Compound & Space group & Case & Method & Remark & Result & lab value \\
\hline
ordered BeSe$_{0.5}$Te$_{0.5}$ & I$\bar{4}$2d, No. 122 & +1.5% biaxial strain in the (100) plane & DFT (PBEsol) & - & static dielectric constant ε$_{0}$ 8.4 & - \\
Pd$_{2}$PtSn & P4/mmm, No. 123 & -1.5% biaxial strain in the (001) plane & rVV10 & - & theoretical energy gap 0.00 eV & - \\
Zn3HgSSe2Te & Pmm2 & - & hybrid DFT (HSE06) & doubtful & hole effective mass (harmonic mean over directions) 0.255 mₑ & - \\
FrRbSe$_{2}$S$_{2}$ & C2/m, No. 12 & - & DFT (PBEsol) & - & V/N 31.4 Å3/atom & - \\
CdSnF$_{6}$ & P312, No. 149 & - & DFT (PBEsol) & - & V/N 14.8 Å3/atom & CdSnF6 (R-3): volume = 15.06 Å³/atom (diffraction) \\
Rb$_{2}$KInBr$_{4}$ & P2/m, No. 10 & +2% uniaxial strain along [001], other dimensions held & DFT (r2SCAN) & without LO-TO splitting & maximum zone-center phonon frequency (no LO-TO splitting) 117 cm-1 & - \\
Ag$_{2}$AuAsSe$_{4}$ & I$\bar{4}$, No. 82 & - & TASK & - & density of states within about 0.2 eV of the Fermi energy 0.048 states/eV per atom & - \\
ordered Sn$_{0.625}$Si$_{0.375}$ & Cm, No. 8 & - & hybrid DFT (HSE06) & - & theoretical energy gap 0.41 eV & - \\
ordered Mg$_{2}$Si$_{0.5}$Ge$_{0.5}$O$_{4}$ & F$\bar{4}$3m, No. 216 & - & DFT (PBEsol) & - & static dielectric constant ε$_{0}$ 8.3 & - \\
TiNbCo$_{2}$NiAl & C2/m, No. 12 & - & SG4 & - & V/N 12.7 Å3/atom & - \\
Ca2SnSe2S & Imm2 & - & rSCAN & - & formation energy from the elements -1.68 eV atom⁻¹ & - \\
RbCl$_{2}$F & P4/mmm, No. 123 & +1% uniaxial strain along [100], other dimensions held & PET-MAD-S 1.6 (machine-learned potential) & - & lowest zone-center optical phonon frequency (negative if imaginary) 65.05 cm-1 & - \\